compound & symmetry & case & method & remark & result & experimental value \\
\hline
ordered W₀.₅Mo₀.₅Te₂ & P-6m2 & - & LDA & - & mean electron effective mass 0.46 electron masses & - \\
Si2N2O & Cmc21 & -1% uniaxial strain along [001] & PBEsol+D3 & - & volume 11.8 Å³ per atom & unstrained Si2N2O (Cmc21): volume = 11.82 Å³/atom (diffraction) \\
CdCrSSe & R3m & - & PBEsol & - & formation energy -0.40 eV per atom & - \\
BiIPTa & P3m1 & - & PBE & - & density of states within about 0.4 eV of the Fermi level 0.678 states/eV per atom & - \\
strontium ruthenium tin oxide (Sr₂RuSnO₆) & I4/m & - & PBEsol & doubtful & largest spin moment on one atom 1.055 μB & - \\
KOSeTi & Pmm2 & (100) biaxial strain, ε = -0.75% & SCAN & - & net magnetic moment 0.25 μB per atom & - \\
strontium titanium tin oxide (Sr₂TiSnO₆) & P4/mmm & - & CHGNet 0.3.0 (machine-learned potential) & - & volume 13.1 Å³ per atom & - \\
silver indium antimonide (Ag₂InSb) & P4/mmm & - & PET-OMat-S (machine-learned potential) & without LO-TO splitting & highest zone-center phonon frequency 113 cm⁻¹ & - \\
breithauptite (nickel antimonide) & - & - & r2SCAN & without LO-TO splitting & highest zone-center phonon frequency 257 cm⁻¹ & - \\
Ge₂Ni₆P & P-62m & at 6 GPa & PBEsol & - & volume 11.0 Å³ per atom & - \\
cubic barium stannate & - & - & GW (G0W0@PBE) & - & calculated smallest direct gap 1.971 eV & smallest direct gap = 3.1 eV (cubic perovskite, single crystal, optical transmission) \\
C₂NbSi & P3m1 & (0001) biaxial strain, ε = +2% & r2SCAN & - & volume 12.6 Å³ per atom & - \\
zirconium vanadium tantalum silicide (ZrV₂TaSi₈) & C222 & - & PBE & - & formation energy -0.42 eV per atom & - \\
calcium iron aluminum oxide (Ca₂FeAl₂O₆) & P1 & - & PBE+U & - & formation energy -2.88 eV per atom & - \\
AlIn₂N₂Sb & Imm2 & - & PBE & - & volume 19.5 Å³ per atom & - \\
ordered Sn₀.₅Si₀.₅O₂ & P-6m2 & - & PBEsol+D3(BJ) & doubtful: it includes the strain energy of another functional's geometry & formation energy -1.96 eV per atom & - \\
magnesium tungstate (MgWO₄) & I4₁/amd & - & PBEsol & - & formation energy -2.36 eV per atom & MgWO4 (monoclinic, P2/c): formation enthalpy = -1515.9 kJ/mol (298.15 K) \\
TiMo2TaS8 & P3m1 & - & PBEsol & doubtful: it includes the strain energy of another functional's geometry & formation energy -1.10 eV per atom & - \\
Mn2FeCo & P4/mmm & - & optB88-vdW & - & volume 11.3 Å³ per atom & - \\
tungsten molybdenum nitride (WMo₂N₃) & Cm & - & optB88-vdW & - & density of states within about 0.4 eV of the Fermi level 0.467 states/eV per atom & - \\
yttrium tantalate (YTaO₄) & P2₁ & biaxially strained by +1% in the (010) plane, cell otherwise fixed & PBE & - & energy relative to the unstrained cell 2.246 meV/atom; mean in-plane stress, positive in tension 3.292 GPa & - \\
Bi₃Ga₂In₂Sb & Pm & (001) biaxial strain, ε = -3.6% & PBEsol & - & volume 26.4 Å³ per atom & - \\
cadmium zinc tin oxide (CdZnSnO₄) & Imma & uniaxial strain ∥ [100]: -4.5% & MACE-MPA-0 (machine-learned potential) & - & volume 13.1 Å³ per atom & - \\
HfPtS4 & P2/m & - & revTPSS & - & mean electron effective mass 0.43 electron masses & - \\
ordered CdPbS₁.₅Se₀.₅ & P3m1 & same cell size and shape as Cd₂Hg₂S₃Se & PBE0 & - & calculated smallest direct gap 2.722 eV & - \\
NbMo3S8 & Pmm2 & +1.5% shear strain between [100] and [001] & PBE+D3(BJ) & - & density of states within about 0.4 eV of the Fermi level 0.241 states/eV per atom; energy relative to the unstrained cell 0.975 meV/atom; shear stress 1.216 GPa & - \\
rubidium iron oxide (RbFe₂O₆) & Fd-3m & - & PET-OMat-S (machine-learned potential) & - & shear modulus (Hill average) 49.21 GPa; Young's modulus (Hill average) 120.0 GPa; elastic constant C11 133.8 GPa; elastic constant C12 39.72 GPa; elastic constant C44 50.69 GPa; Poisson's ratio (Hill average) 0.219 & - \\
HgSnSe3 & P3m1 & +3.6% uniaxial strain along [11-20] & LDA & - & volume 23.9 Å³ per atom & - \\
SrCaHf2O6 & P4/mmm & - & vdW-DF-cx & doubtful & hole mass (harmonic mean over directions) 1.250 m_e & - \\
indium aluminum nitride (In₂AlN₃) & I-4m2 & same cell size and shape as Ga₂AlN₃ & PBE & - & bulk modulus 326 GPa & - \\
Cd₃SeTe₂ & P3m1 & - & PBE+D3(BJ) & - & calculated smallest direct gap 0.315 eV & - \\
KSc2AgTe4 & P2/m & - & PBEsol & - & mean distance from the Te site to its first shell of neighbours 2.992 Å & - \\